Calculated properties

Q: What does MACE-MPA-0 (machine-learned potential) give for Zr2Ni [I4/mcm]?
A: The formation enthalpy is -0.33 eV atom⁻¹.
In the lab, it shows a formation enthalpy of -93.61 kJ/mol (298 K, direct synthesis calorimetry).

Task: estimate the DFT (PBEsol) result for Cd2ZnSeTe2 [I-4m2].
Answer: formation enthalpy -0.43 eV atom⁻¹

Task: estimate the MACE-MPA-0 (machine-learned potential) result for Zr2Mo2CN [I-4m2].
Answer: formation enthalpy -0.47 eV atom⁻¹

Task: estimate the r2SCAN+D3(BJ) result for beta-cristobalite-type germanium oxide [I-42d] (remark: doubtful: it includes the strain energy of another functional's geometry).
Answer: formation enthalpy -1.72 eV atom⁻¹
When GeO2 (amorphous) is measured, the formation enthalpy is -128.4 kcal/mol, or -1.856 eV/atom (298 K).

Q: What does PET-MAD-S 1.6 (machine-learned potential) give for ZrSiC2 [P3m1]?
A: The formation enthalpy is -0.13 eV atom⁻¹.

Task: estimate the DFT (PBEsol) result for D022 NbPd3 [I4/mmm].
Answer: formation enthalpy -0.47 eV atom⁻¹

Q: What does PET-OMat-S (machine-learned potential) give for SrGaSiH [P3m1]?
A: The formation enthalpy is -0.42 eV atom⁻¹.

Q: What does DFT (PBEsol) give for RbCaSb [P4/nmm]?
A: The formation enthalpy is -0.81 eV atom⁻¹.

Task: estimate the rSCAN result for BeZnSe2 [P3m1].
Answer: formation enthalpy -0.85 eV atom⁻¹

Task: estimate the PBE+D3(BJ) result for rock-salt NaF [Fm-3m].
Answer: formation enthalpy -2.79 eV atom⁻¹
Measurements on it find a formation enthalpy of -136 kcal/mol (NaCl type, 298 K).

Q: What does r2SCAN meta-GGA give for Ag2CuAl [P3m1]?
A: The formation enthalpy is 0.00 eV atom⁻¹.

Task: estimate the DFT (PBEsol) result for Ru3SiO8 [Immm].
Answer: formation enthalpy -1.49 eV atom⁻¹

Q: What does PET-OMAD-S (machine-learned potential) give for L21 HfPd2Al?
A: The formation enthalpy is -0.83 eV atom⁻¹.

Q: What does PET-OMAD-S (machine-learned potential) give for MgZn2Te3 [P3m1]?
A: The formation enthalpy is -0.53 eV atom⁻¹.

Task: estimate the SCAN result for TiNiGe half-Heusler.
Answer: formation enthalpy -0.83 eV atom⁻¹

Task: estimate the DFT (PBEsol) result for TaWMo [I4mm].
Answer: formation enthalpy -0.15 eV atom⁻¹

Q: What does PBEsol+SOC give for ZrTaSi2 [R-3m] (remark: doubtful: it includes the strain energy of another functional's geometry)?
A: The formation enthalpy is -0.43 eV atom⁻¹.

Q: What does DFT (PBEsol) give for Ni3CuIn2 [P-6m2]?
A: The formation enthalpy is -0.05 eV atom⁻¹.

Task: estimate the DFT (PBEsol) result for Ag2AlInTe4 [I-4].
Answer: formation enthalpy -0.26 eV atom⁻¹

Task: estimate the DFT (PBEsol) result for K8Se3S [Pm-3m].
Answer: formation enthalpy -1.08 eV atom⁻¹

Task: estimate the vdW-DF result for ScYN2 [P4/nmm] (remark: doubtful: it includes the strain energy of another functional's geometry).
Answer: formation enthalpy -2.06 eV atom⁻¹

Task: estimate the PW91 result for HfZr2CN2 [P-3m1].
Answer: formation enthalpy -1.56 eV atom⁻¹

Task: estimate the BLYP+SOC result for TaNbC [P3m1].
Answer: formation enthalpy -0.58 eV atom⁻¹

Q: What does DFT (PBE) give for TiNbCAs [P4/mmm]?
A: The formation enthalpy is -0.21 eV atom⁻¹.